When BiCu3S3 (P212121) is calculated with vdW-DF2 (remark: it relaxed far from the starting structure), the computed bandgap energy is 1.03 eV. In experiments on BiCu3S3 (P212121), the optical gap is 1.2 eV (direct forbidden Tauc fit, optical absorption).
We ran r²SCAN with spin-orbit coupling on cubic BAs (r2SCAN-optimized structure) and found that its computed bandgap energy is 1.31 eV. When BAs (F-43m) is measured, the band gap is 1.8 eV (approximate value).
When delta-NaAsSe2 is calculated with HSE06+D3, the computed bandgap energy is 1.62 eV. When NaAsSe2 (gamma, monoclinic Pc) is measured, the band gap is 1.87 eV (powder, 300 K, diffuse reflectance).
We ran DD-RSH-CAM with spin-orbit coupling on BiRbGeS4 (P2_1/c, monoclinic) (using the r2SCAN-rVV10 relaxed structure) and found that its computed bandgap energy is 2.68 eV. Experimentally, BiRbGeS4 (monoclinic) has a band gap of 2.23 eV.
When VAg2I3O11 (Pbca, orthorhombic) (using the r2SCAN-rVV10 relaxed structure) is calculated with HSE06 hybrid DFT, the computed bandgap energy is 2.09 eV.
We ran r2SCAN meta-GGA on BiCsGeS4 (P2_1/c, monoclinic) and found that its computed bandgap energy is 2.25 eV. Experimentally, BiCsGeS4 (monoclinic) has a band gap of 2.28 eV.
When α-Sb2Te3 (using the r2SCAN-rVV10 relaxed structure) is calculated with G₀W₀@PBE, the computed bandgap energy is 0.39 eV. Experimentally, it has a band gap of 0.3 eV (rhombohedral).
When SrBi2O6 (P-31m) is calculated with revTPSS, the computed bandgap energy is 1.46 eV. In experiments on SrBi2O6 (P-31m), the optical gap is 1.93 eV (diffuse reflectance).
When ZnB12O14(OH)10 (P21/c) is calculated with revTPSS, the computed bandgap energy is 6.12 eV.
When zircon-type YAsO4 is calculated with r²SCAN+D4, the computed bandgap energy is 4.91 eV.
When zinc-blende ZnSe (F-43m) is calculated with r²SCAN0, the computed bandgap energy is 3.41 eV. As measured, ZnSe (F-43m) has a band gap of 2.6 eV (300 K).
We ran HSEsol on LiYF4 (I41/a) and found that its computed bandgap energy is 10.32 eV. When it is measured, the optical gap is 10.7 eV (single crystal, reflection spectra).